Simulation summary

* rutile vanadium dioxide, substitutional Cl impurity at the O site (Cl_O), 1 of 16 replaced: DFT-LDA a-axis lattice constant 4.582 Å, unit-cell parameter c 2.780 Å, average distance from the impurity site to the 3 nearest atoms 2.300 Å, relative variation of the volume per atom 4.113 %
* monoclinic Hf₂TaNbC₄ (space group #12), substitutional Y impurity at the Hf site (Y_Hf) (site 3 of 3), 12.5% Y doping: r2SCAN meta-GGA a-axis lattice constant 21.26 Å, unit cell dimension b 3.226 Å, unit-cell parameter c 5.590 Å, average distance from the impurity site to the 6 nearest atoms 2.389 Å, relative variation of the volume per atom 1.419 %
* GeSi5 (space group P-1), P substituting for Ge, 1 in 4: DFT (PBEsol) a-axis lattice constant 3.866 Å, unit cell dimension b 6.678 Å, unit-cell parameter c 10.15 Å, average distance from the impurity site to the 4 nearest atoms 2.366 Å, relative variation of the volume per atom -1.446 %
* YSc4N5 (space group I4/mmm): DFT (PBEsol) a-axis lattice constant 3.232 Å, unit-cell parameter c 22.74 Å, mass density 4.738 g/cm³, mean NN distance 2.213 Å, mean bond length at the Y site for 6-fold coordination 2.318 Å
* orthorhombic YAlPAs (space group #25): r2SCAN meta-GGA a-axis lattice constant 4.109 Å, unit cell dimension b 4.184 Å, unit-cell parameter c 6.220 Å
* HfZr3O8 (space group Pmm2), Nb substituting for Zr (site 2 of 2), 1 in 6: DFT (PBEsol) a-axis lattice constant 3.573 Å, unit cell dimension b 7.144 Å, unit-cell parameter c 5.148 Å, average distance from the impurity site to the 4 nearest atoms 2.008 Å, relative variation of the volume per atom -0.646 %
* trigonal CuGaOS (space group #156): DFT (PBEsol) a-axis lattice constant 3.462 Å, unit-cell parameter c 5.709 Å, mass density 5.083 g/cm³, mean NN distance 2.100 Å, shortest interatomic distance 2.053 Å
* rhombohedral ordered HgS₀.₆Se₀.₄ (space group #160): DFT (PBEsol) a-axis lattice constant 4.229 Å, unit-cell parameter c 51.91 Å, mass density 7.787 g/cm³, mean NN distance 2.578 Å, shortest interatomic distance 2.536 Å
* TiSnS4 (space group C2/m): PBE+D3(BJ) a-axis lattice constant 12.69 Å, unit cell dimension b 3.522 Å, unit-cell parameter c 6.242 Å, mass density 3.987 g/cm³, mean NN distance 2.467 Å, conventional unit-cell parameter β 118.3 degrees
* rhombohedral copper aluminum ditelluride (space group #166): DFT (PBEsol) a-axis lattice constant 3.956 Å, unit-cell parameter c 19.20 Å
* monoclinic GeSi₂N₄ (space group #11), substitutional O impurity at the N site (O_N) (site 2 of 4), 1 of 16 replaced: DFT (PBEsol) a-axis lattice constant 7.861 Å, unit cell dimension b 2.959 Å, unit-cell parameter c 7.824 Å, average distance from the impurity site to the 3 nearest atoms 1.892 Å, relative variation of the volume per atom 2.096 %
* CrB-type NbB (space group Cmcm): DFT (PBEsol) a-axis lattice constant 3.277 Å, unit cell dimension b 8.690 Å, unit-cell parameter c 3.153 Å, mass density 7.674 g/cm³, mean NN distance 2.136 Å, shortest interatomic distance 1.877 Å; vs expt.: a = 3.296, b = 8.722, c = 3.165 Å (polycrystal, 295 K, powder X-ray diffraction, on the paper's own axes), density 7570 kg/m³ (δ, CrB type)
* Ge5SiN8 (space group F-43m), C substituting for N (next to 4 Ge), 1 in 16: DFT (PBEsol) a-axis lattice constant 8.196 Å, average distance from the impurity site to the 4 nearest atoms 1.977 Å, relative variation of the volume per atom 1.018 %
* hexagonal Mn₃Sn (space group #194): DFT (PBEsol) a-axis lattice constant 5.367 Å, unit-cell parameter c 4.248 Å, mass density 8.884 g/cm³, mean NN distance 2.495 Å, shortest interatomic distance 2.430 Å
* monoclinic ordered Ga₀.₆Al₀.₄As (space group #8): DFT (PBE) a-axis lattice constant 7.044 Å, unit cell dimension b 20.35 Å, unit-cell parameter c 4.069 Å
* CrNbO4 (space group I-4m2): r2SCAN meta-GGA a-axis lattice constant 3.899 Å, unit-cell parameter c 9.467 Å, mass density 4.820 g/cm³, mean NN distance 1.979 Å, shortest interatomic distance 1.973 Å
* hexagonal WTiS₂Te₂ (space group #187): PBE+D3(BJ) a-axis lattice constant 3.255 Å, unit-cell parameter c 13.39 Å
* WMoTe4 (space group Pmn21): PBE+D3(BJ) a-axis lattice constant 3.480 Å, unit cell dimension b 6.293 Å, unit-cell parameter c 13.43 Å, mass density 8.922 g/cm³, mean NN distance 2.738 Å, mean layer spacing 6.715 Å
* hexagonal EuCo₂Al₉ (space group #191): DFT (PBE) a-axis lattice constant 7.878 Å, unit-cell parameter c 3.879 Å; vs expt.: a = 7.865, c = 3.898 Å (293 K, diffraction)
* tetragonal BaSrZr₂O₆ (space group #121): DFT (PBEsol) a-axis lattice constant 5.824 Å, unit-cell parameter c 8.385 Å, mass density 5.879 g/cm³, mean NN distance 2.214 Å, mean bond length at the Zr site for 6-fold coordination 2.095 Å
* orthorhombic ordered Sn₀.₅Ge₀.₅O₂ (space group #65): DFT-LDA a-axis lattice constant 6.395 Å, unit cell dimension b 6.503 Å, unit-cell parameter c 3.042 Å
* rhombohedral TiHfCN (space group #160): DFT (PBEsol) a-axis lattice constant 3.124 Å, unit-cell parameter c 15.25 Å
* rhombohedral ordered Al₀.₅In₀.₅N (space group #160): DFT (PBEsol) a-axis lattice constant 3.300 Å, unit-cell parameter c 16.39 Å, mass density 5.471 g/cm³, mean NN distance 1.951 Å, mean bond length at the Al site for 4-fold coordination 1.953 Å
* hexagonal Re₃Ni (space group #194): DFT (PBE) a-axis lattice constant 5.407 Å, unit-cell parameter c 4.368 Å, mass density 18.54 g/cm³, mean NN distance 2.684 Å, shortest interatomic distance 2.682 Å
* trigonal ZnHgSTe (space group #156): DFT (PBEsol) a-axis lattice constant 4.220 Å, unit-cell parameter c 6.885 Å, mass density 6.654 g/cm³, mean NN distance 2.453 Å, mean bond length at the Zn site for 4-fold coordination 2.532 Å, mean bond length at the Hg site for 4-fold coordination 2.635 Å
* half-Heusler titanium cobalt antimonide: r2SCAN meta-GGA a-axis lattice constant 5.856 Å; vs expt.: a = 5.883 Å (C1b half-Heusler, X-ray powder diffraction)
* trigonal TlAlPAs (space group #156), substitutional Cd impurity at the Tl site (Cd_Tl), 1 of 9 replaced: DFT (PBEsol) a-axis lattice constant 4.073 Å, unit-cell parameter c 6.842 Å, average distance from the impurity site to the 4 nearest atoms 2.554 Å, relative variation of the volume per atom -1.188 %
* M-type yttrium tantalate: DFT (PBE) a-axis lattice constant 7.029 Å, unit cell dimension b 11.07 Å, unit-cell parameter c 5.095 Å, mass density 7.362 g/cm³, mean NN distance 1.976 Å, conventional unit-cell parameter β 130.6 degrees; vs expt.: b = 10.922 Å (powder X-ray diffraction, on the paper's own axes); YTaO4 (phase not stated): density 7.5 g/cm³ (Nb-activated phosphor)
* InGaAl2Se6 (space group R3): r2SCAN meta-GGA a-axis lattice constant 6.559 Å, unit-cell parameter c 17.70 Å
* CsGaS₂-mC16: r2SCAN meta-GGA a-axis lattice constant 7.487 Å, unit cell dimension b 12.32 Å, unit-cell parameter c 5.922 Å, mass density 3.521 g/cm³, mean NN distance 2.637 Å, conventional unit-cell parameter β 113.0 degrees; vs expt.: a = 7.432, b = 12.22, c = 5.911 Å (powder, X-ray diffraction, on the paper's own axes)
* trigonal selenium (space group #152): PBE+D3(BJ) a-axis lattice constant 4.042 Å, unit-cell parameter c 5.133 Å; vs expt.: a = 4.366, c = 4.959 Å (hexagonal, 298 K)
* triclinic silica (space group #1), substitutional Ga impurity at the Si site (Ga_Si) (site 2 of 4), 1 of 8 replaced: DFT (PBEsol) a-axis lattice constant 4.973 Å, unit cell dimension b 7.115 Å, unit-cell parameter c 7.258 Å, average distance from the impurity site to the 4 nearest atoms 1.818 Å, relative variation of the volume per atom 1.858 %